First-principles data

Compound & Symmetry & Case & Functional & Remark & Result & observed \\
\hline
Cr3Si-type Nb3Al & - & under biaxial strain of -0.5% in the (110) plane & PET-OMat-S (machine-learned potential) & - & energy relative to the unstrained cell 0.394 meV/atom; mean in-plane stress, positive in tension -0.765 GPa & - \\
tetragonal HfTaNiSi2 & I-4m2 & - & SevenNet-l3i5 (machine-learned potential) & - & volume 15.8 Å³/atom & - \\
rhombohedral ZnGaAlO4 & R3m & +2.25% shear, axes [11-20] and [1-100] & DFT-PBEsol & - & mean distance to the nearest neighbour 1.920 Å; shortest distance from Ga to its first shell of neighbours 1.804 Å; longest distance from Ga to its first shell of neighbours 2.051 Å & - \\
Ga5P2AsSb2 & Cm & -1.5% uniaxial strain along [001] & DFT-PBEsol & - & hole mass (harmonic mean over directions) 0.088 m_e; energy relative to the unstrained cell 2.228 meV/atom; uniaxial stress, positive in tension -1.891 GPa & - \\
BiSbSe3 & - & two-dimensional crystal & PBE0@PBE & - & ionization potential 6.10 eV & - \\
hexagonal ordered Ta0.5Nb0.5C & P-6 & - & DFT-PBEsol & - & density of states within about 0.4 eV of the Fermi level 0.521 states/eV per atom & - \\
trigonal ordered Cd0.5Hg0.5Te & P3m1 & - & DFT-r2SCAN & - & volume 35.5 Å³/atom & - \\
Ru4GeSi3 & R3 & - & DFT-PBEsol & - & bulk modulus 221 GPa & - \\
TiO2-II & - & under biaxial strain of +1% in the (100) plane & DFT (LDA) & - & hole mass (harmonic mean over directions) 1.006 m_e; energy relative to the unstrained cell 1.782 meV/atom; mean in-plane stress, positive in tension 3.096 GPa & unstrained TiO2 (anatase, I41/amd): hole mass 0.8 m_e (298 K) \\
trigonal Te & P3121 & +1.5% biaxial strain in the (11-20) plane & r2SCAN+D3(BJ) & - & volume 34.7 Å³/atom & unstrained Te (P3121): volume 33.94 Å³/atom (diffraction) \\
orthorhombic MgNiGe & Pnma & - & DFT-PBE & - & volume 15.3 Å³/atom & volume 15.25 Å³/atom (293 K, diffraction) \\
tetragonal ordered Ge0.5Si2.5N4 & I-4 & - & DFT-PBE & - & lattice constant a 6.536 Å; lattice constant c 6.585 Å; density 3.838 g/cm³; mean distance to the nearest neighbour 1.758 Å & - \\
hexagonal MoSeTe & P63mc & (0001) biaxial strain, ε∥ = +1.6%, ε⊥ = 0 & PBEsol0 & - & computed band gap 1.66 eV & - \\
trigonal InGaAl2Sb4 & P3m1 & under biaxial strain of -1% in the (0001) plane & DFT-PBEsol & - & energy relative to the unstrained cell 2.092 meV/atom; mean in-plane stress, positive in tension -1.099 GPa & - \\
orthorhombic LaLuO3 & - & ε_[001] = +1%, uniaxial & MACE-MPA-0+D3(BJ) (machine-learned potential) & - & volume 14.4 Å³/atom & - \\
rhombohedral ordered Sn0.125Si0.875C & R3m & +2.4% shear, axes [0001] and [1-100] & GFN1-xTB (tight binding) & - & electron effective mass 0.86 m_e & - \\
cubic ordered Ge0.5Si0.5O2 & F-43m & - & DFT-PBEsol & - & electron effective mass 0.48 m_e & - \\
tetragonal TaNbSe5 & I4mm & - & DFT-PBEsol & - & formation energy -0.22 eV/atom & - \\
tetragonal Fe2Co6NiSi3 & I4/mmm & ε_[100] = -2%, uniaxial & vdW-DF-cx & - & magnetic moment 0.99 μB/atom & - \\
triclinic Na4CuPdF8 & P-1 & under biaxial strain of +1.6% in the (100) plane & DFT-r2SCAN & - & largest spin moment on one atom 0.764 μB & - \\
GaAlAsSb & R3m & - & optB86b-vdW & - & computed band gap 0.00 eV & - \\
tetragonal InGaAl2N4 & I-4 & at p = 2.5 GPa & HSE06@PBE & - & computed smallest direct gap 3.387 eV & - \\
monoclinic ordered Mg0.5Zn0.5O & Cm & uniaxial ε_[001] = +4.5%, ε⊥ = 0 & rigid-ion Morse (force field) & - & energy relative to the unstrained cell 13.17 meV/atom; uniaxial stress, positive in tension 7.776 GPa & - \\
orthorhombic ordered Ta0.5Nb0.5P & Imm2 & - & DFT-PBE & - & volume 16.0 Å³/atom & - \\
HfSi2O6 & C222 & -2.4% biaxial strain in the (100) plane & DFT-PBEsol & doubtful & hole mass (harmonic mean over directions) 2.422 m_e & - \\
orthorhombic Zr2TiO6 & Immm & - & DFT-PBEsol & - & volume 10.3 Å³/atom & - \\
paraelectric LiNbO3 & - & (0001) biaxial strain, ε∥ = +3%, ε⊥ = 0 & DFT-PBEsol & - & mean distance to the nearest neighbour 2.017 Å; shortest distance from Li to its first shell of neighbours 2.096 Å; longest distance from Li to its first shell of neighbours 2.096 Å & - \\
α-Sn & - & - & DFT-PBEsol & - & volume 34.7 Å³/atom & volume 34.19 Å³/atom (diffraction) \\
hexagonal SiO2 & P6322 & under biaxial strain of +0.75% in the (11-20) plane & DFT-PBE & doubtful & hole mass (harmonic mean over directions) 1.736 m_e & - \\
tetragonal SrFeNO2 & P4/mmm & under biaxial strain of -1% in the (001) plane & DFT-PBE & - & density of states within about 0.2 eV of the Fermi level 0.445 states/eV per atom; spin polarisation near the Fermi level -3.18 %; largest spin moment on one atom 2.083 μB; energy relative to the unstrained cell 2.112 meV/atom; mean in-plane stress, positive in tension -2.835 GPa & - \\
cubic Pd2NiAg & F-43m & at p = 10 GPa & DFT-r2SCAN & - & magnetic moment 0.29 μB/atom & - \\
ZrNbN2 & P4/mmm & -1.5% biaxial strain in the (001) plane & DFT-PBE & - & density of states within about 0.2 eV of the Fermi level 0.407 states/eV per atom; mean Fermi velocity 8.927 10⁵ m/s & - \\